Simulation summary

Crystal  Symmetry  System  lab value  Functional  Remark  Result
rhombohedral In4Te2SeS  R3m  Bi_{Te} (site 1 of 2), 1 in 8  -  optPBE-vdW  -  computed energy gap between occupied and unoccupied states 0.000 eV
tetragonal MoWGe4(110) slab  P4/mmm  11.7 Å film  -  PBEsol  -  surface energy 1.96 J m⁻²
orthorhombic GeS2  Fdd2  -  GeS2 (P21/c): formation enthalpy = -125 kJ/mol (at 298 K, by fluorine bomb calorimetry)  PET-OMAD-S (machine-learned potential)  -  heat of formation -0.35 eV/atom
TbH2O2Cl  P21/m  -  -  PBEsol+U  not the ground state  maximum site-projected spin moment 5.895 μB
rhombohedral Ag3Rb2CsP2  R-3m  -  -  r²SCAN  -  c44 13.65 GPa; ν (Hill average) 0.303; speed of sound (longitudinal, polycrystalline) 2.890 km s⁻¹; v_t (polycrystal) 1.537 km s⁻¹; θ_D^el 165.5 K
Co2PtNi  I4/mmm  (100) surface, 5.4 Å film  -  r2SCAN+rVV10  -  average DOS within approximately ±0.2 eV of the Fermi level 0.928 states/eV per atom; near-E_F spin polarization -67.45 %; maximum site-projected spin moment 2.199 μB
tetragonal Pt5MoV4  P4/mmm  -  -  MACE-MPA-0 (machine-learned potential)  -  G_VRH 126.3 GPa; Young's modulus E in the Hill approximation 324.1 GPa; c11 457.6 GPa; c12 146.9 GPa; c13 156.9 GPa; c33 407.6 GPa
tetragonal Mo3Ta5(110) slab  P4/mmm  11.4 Å film  -  BEEF-vdW  -  computed bandgap 0.00 eV
HfTaSnSe6  Cm  sheet, 1 layer  -  rVV10  doubtful  work function φ 5.48 eV
orthorhombic PbClBr(110) slab  Pnma  3.9 Å film  -  SOGGA  -  EA 3.66 eV
Ca5InSi2  Fmmm  neutral Ca vacancy (7-fold site), 32-atom cell  -  PBEsol  doubtful: the average over energy may be far from the value at the Fermi level itself, and can even change the other way  average DOS within approximately ±0.4 eV of the Fermi level 0.676 states/eV per atom
In7GaAs5Sb3  Pm  Ge substituting for As (site 4 of 5), 1 in 10  -  r2SCAN+SOC  -  computed energy gap between occupied and unoccupied states 0.000 eV